{"compound": "Sr-Ba-La-Zn compound Sr8BaLaZn2", "space_group": "I4/mmm, #139", "method": "DFT-HSE06", "calculated E_gap [eV]": 0.00}
{"compound": "strontium magnesium hydride (SrMg2H6)", "space_group": "P-31m, #162", "method": "DFT-HSE06", "calculated E_gap [eV]": 3.99}
{"compound": "YLu2F3Br6", "space_group": "C2/m, #12", "method": "HSE06+D3(BJ)", "calculated E_gap [eV]": 4.84}
{"compound": "BiSbTe2I2", "space_group": "Pm, #6", "method": "GLLB-SC", "calculated E_gap [eV]": 1.76}
{"compound": "manganese cobalt germanide (Mn2CoGe)", "space_group": "F-43m, #216", "system": "+0.75% uniaxial strain parallel to [001]", "method": "DFT-r2SCAN", "calculated E_gap [eV]": 0.00}
{"compound": "indium aluminum antimonide (InAl3Sb4)", "space_group": "R3m, #160", "method": "HISS", "calculated E_gap [eV]": 1.66}
{"compound": "Ti-Hf-In compound Ti3HfIn2", "space_group": "P4/mmm, #123", "method": "DFT-HSE06", "calculated E_gap [eV]": 0.00}
{"compound": "Mg6TeS5", "space_group": "Cm, #8", "method": "DFT-HSE06", "calculated E_gap [eV]": 3.59}
{"compound": "beta-gallium(II) sulfide", "space_group": "P63/mmc, #194", "system": "ε = -2.25% along [0001], all other strain components zero", "method": "r2SCAN50", "calculated E_gap [eV]": 4.43, "experimental value": "unstrained GaS (P63/mmc): band gap 2.5 eV"}
{"compound": "CaCu2SeS", "space_group": "C2/m, #12", "method": "DFT-r2SCAN", "calculated E_gap [eV]": 1.36}
{"compound": "Mg2ZnCdTe4", "space_group": "Pm", "system": "-2.4% biaxial strain in the (001) plane", "method": "DFT-HSE06", "calculated E_gap [eV]": 2.42}
{"compound": "SiC (silicon carbide)", "space_group": "P-6m2, #187", "system": "-1% uniaxial strain parallel to [0001]", "method": "GW (G₀W₀@r2SCAN)", "calculated E_gap [eV]": 2.58, "experimental value": "unstrained SiC (6H, P63mc): band gap 2.9 eV (300 K, indirect)"}
{"compound": "BaIrF6 (barium hexafluoroiridate(IV))", "space_group": "R-3m, #166", "system": "-1.5% equibiaxial strain in (11-20)", "method": "DFT-PBEsol", "calculated E_gap [eV]": 0.00}
{"compound": "CdI2-type silicon disulfide", "space_group": "P-3m1, #164", "system": "ε = +1% along [11-20], all other strain components zero", "method": "DFT (LDA)", "calculated E_gap [eV]": 1.15}
{"compound": "potassium sodium gold telluride (KNaAu2Te2)", "space_group": "P-3m1, #164", "system": "lattice parameters set to KNaAg2Te2 values", "method": "DFT-r2SCAN", "calculated E_gap [eV]": 0.00}
{"compound": "Hf-Ti-Fe-Ni compound Hf3Ti3Fe4Ni2", "space_group": "I4/mmm, #139", "method": "HISS", "calculated E_gap [eV]": 0.00}
{"compound": "Pb2ScNbO6 (lead scandium niobate)", "space_group": "R-3, #148", "method": "DFT-HSE06", "calculated E_gap [eV]": 3.63, "experimental value": "Pb2ScNbO6 (alloy, Pm-3m): band gap 3.2 eV (optical absorption edge)"}
{"compound": "Ag-Sn compound Ag5Sn", "space_group": "R32, #155", "system": "lattice parameters set to Pd5Sn values", "method": "DFT (LDA)", "calculated E_gap [eV]": 0.00}
{"compound": "NaCaAt3", "space_group": "P63/mmc, #194", "method": "HSEsol", "calculated E_gap [eV]": 2.41}
{"compound": "potassium indium sulfide (KInS)", "space_group": "Pnma, #62", "method": "rev-vdW-DF2", "calculated E_gap [eV]": 0.00}
{"compound": "ZnSiN2", "space_group": "I-42d", "method": "GLLB-SC", "calculated E_gap [eV]": 5.07}
{"compound": "Nb-Rh compound Nb5Rh", "space_group": "P2/m, #10", "method": "vdW-DF3-opt2", "calculated E_gap [eV]": 0.00}
{"compound": "Ti-Co-Bi compound TiCoBi", "space_group": "F-43m, #216", "method": "DFT (LDA)", "calculated E_gap [eV]": 0.96}
{"compound": "barium nickel copper arsenide (Ba2NiCuAs2)", "space_group": "P-6m2, #187", "method": "optB86b-vdW", "calculated E_gap [eV]": 0.00}